Calculated properties

According to HSE06@PBE, a (110)-oriented surface of tetragonal aluminum indium nitride (AlInN2) (space group P4/mmm) (8.8 Å film) has an ionization energy of 4.49 eV. According to PW91, Ga substituting for Ge in Ti2SiGe (space group Pmmm) (under -1.2% of biaxial strain in the (100) plane (on the ordered crystal's own axes), 1 in 8) (remark: doubtful: it includes the strain energy of another functional's geometry) has a substitution energy of 0.06 eV. At the HSE06@PBE level, trigonal Zn2PI (space group P3m1) shows a calculated band gap of 1.75 eV. According to DFT-LDA, a neutral F vacancy in ZrNbF6 (space group Fm-3m) (32-atom cell) (remark: doubtful) has a density of states within about 0.4 eV of the Fermi level of 0.879 states/eV per atom. According to GGA-PBE, the (001) surface of rock-salt TiN (space group Fm-3m) (6.4 Å film) has a work function of 2.90 eV. When TiN (Fm-3m) is measured, the work function is 3.74 eV (approximate value). At the GGA-PBE level, 2H-silver gallium oxide shows a lattice constant a of 3.039 Å and a lattice constant c of 12.52 Å. According to GGA-PBE, a neutral As vacancy (site 4 of 5) in In2Al3As5 (space group Cm) (30-atom cell) (remark: doubtful) has a net spin moment of the cell of 0.000 μB and a largest spin moment on one atom of 0.000 μB. According to rev-vdW-DF2, a Br substitutional on Se (Br_{Se}) (site 5 of 6) in trigonal hafnium zirconium titanium selenide (HfZrTiSe6) (space group P3m1) (16.7% Br) has a density of states within about 0.4 eV of the Fermi level of 0.352 states/eV per atom. At the GGA-PBEsol level, an atomically thin sheet of Sn3Se2S2O2 shows an ionization energy of 6.28 eV. At the r2SCAN meta-GGA level, monoclinic Sn3S2Se4 (space group Cm) (remark: doubtful: it includes the strain energy of another functional's geometry) shows an energy of formation of -0.44 eV/atom. At the GGA-PBEsol level, Ti substituting for Nb in Li2TaNbO6 (space group R-3) (1 in 4) (remark: doubtful: the moment doesn't fit the electron count, so bands are partly filled on this k-mesh) shows a net spin moment of the cell of 0.530 μB and a largest spin moment on one atom of 0.033 μB. At the GGA-PBE level, monoclinic tantalum niobium vanadium oxide (TaNbV2O10) (space group Pm) shows a density of 3.943 g/cm³, a mean distance to the nearest neighbour of 1.788 Å, a lattice constant a of 5.506 Å, a lattice constant b of 3.453 Å, a lattice constant c of 11.87 Å and a β of the conventional cell of 90.05 °. According to HSE06+D3(BJ), rock-salt cesium chloride(110) (space group Fm-3m) (22.5 Å film) has a calculated band gap of 5.34 eV. When bulk CsCl (Pm-3m) is measured, the band gap is 8.3 eV. According to PET-OMAD-S (machine-learned potential), a neutral interstitial C atom (C_{i}) in CrB-type tungsten monoboride (28-atom cell, W-rich) has a defect formation energy of 4.01 eV. At the GGA-PBE level, a (111) slab of Pt-Sn compound PtSn2 (about 11 Å thick, with In for the outermost Sn) shows a density of states within about 0.2 eV of the Fermi level of 0.444 states/eV per atom. At the GGA-PBEsol level, monoclinic Ti2Ni2GeSi(010) (space group P2_1/m) (5.5 Å film) shows a density of states within about 0.2 eV of the Fermi level of 1.191 states/eV per atom. At the r2SCAN meta-GGA level, orthorhombic GeSi5(010) (space group Imm2) (5.8 Å film, hydrogen-capped) shows an ionization energy of 4.87 eV. At the HSE06 hybrid DFT level, orthorhombic AlBN2(010) (space group Pmc2_1) (20.1 Å film) shows a calculated smallest direct gap of 3.187 eV. According to MACE-MPA-0 (machine-learned potential), a Pb substitutional on Al (Pb_{Al}) in rhombohedral gallium aluminum oxide (GaAlO3) (space group R32) (1 in 8) has a substitution energy of 7.29 eV. According to GGA-PBEsol, a (110) film of ZrS (about 8 Å thick, with P for the outermost S) has a density of states within about 0.2 eV of the Fermi level of 0.551 states/eV per atom. At the PBE+D3(BJ) level, the (100) surface of SnSiO4 (space group I-4) (5.3 Å film) shows a calculated band gap of 2.42 eV. At the GGA-PBE level, LiRuF6 (space group R-3) shows a largest spin moment on one atom of 2.088 μB. According to r2SCAN meta-GGA, the (110) surface of rock-salt KCl (space group Fm-3m) (8.8 Å film) has a calculated smallest direct gap of 5.141 eV. In the lab, bulk KCl (rocksalt, Fm-3m) shows a band gap of 8.4 eV. According to PET-MAD-S 1.6 (machine-learned potential), trigonal TaSiC2 (space group P3m1) has an elastic constant C44 of 77.55 GPa and a Poisson's ratio (Hill average) of 0.285. At the HSE06@PBE level, neutral antisite S on the Sn sublattice (S_{Sn}) (site 3 of 4) in monoclinic Sn4SSe7 (space group Pm) (24-atom cell) shows a calculated widest gap near the Fermi level of 1.268 eV and a calculated gap between filled and empty levels of 1.268 eV. At the DFT-LDA level, NbMoSe4 (space group Pmma) (remark: doubtful: it includes the strain energy of another functional's geometry) shows an energy of formation of -0.80 eV/atom. At the GGA-PBE level, a (110) slab of Pt-Al compound PtAl (about 13 Å thick, with Ga for the outermost Al) shows a density of states within about 0.2 eV of the Fermi level of 0.386 states/eV per atom. According to HSE06 hybrid DFT, triclinic Al3InP2As2 (space group P1) (remark: doubtful: it includes the strain energy of another functional's geometry) has an energy of mixing from In2PAs and Al2PAs in the Cm structure of 9.913 meV/atom. According to GGA-PBE, B19 TiPt(001) (19.3 Å film) has a work function of 3.83 eV. According to PET-OMAD-S (machine-learned potential), a neutral Si vacancy (V_{Si}) (site 2 of 4) in monoclinic titanium iridium silicide (Ti3IrSi4) (space group Pm) (32-atom cell, from the pure elements) (remark: doubtful: the cell isn't fully relaxed) has a defect formation energy of 1.43 eV. At the GGA-PBE level, a Cu substitutional on Ru (Cu_{Ru}) in tetragonal lanthanum ruthenium aluminum boride (LaRu2Al2B) (space group P4/mmm) (1 in 8) shows a lattice constant a of 4.219 Å, a lattice constant c of 5.690 Å, a mean distance from the doped site to its 2 nearest neighbours of 2.095 Å and a change in volume per atom of -0.126 %. According to CHGNet 0.3.0 (machine-learned potential), trigonal indium aluminum nitride (In3AlN4) (space group P3m1) has a volume of 14.7 Å³/atom.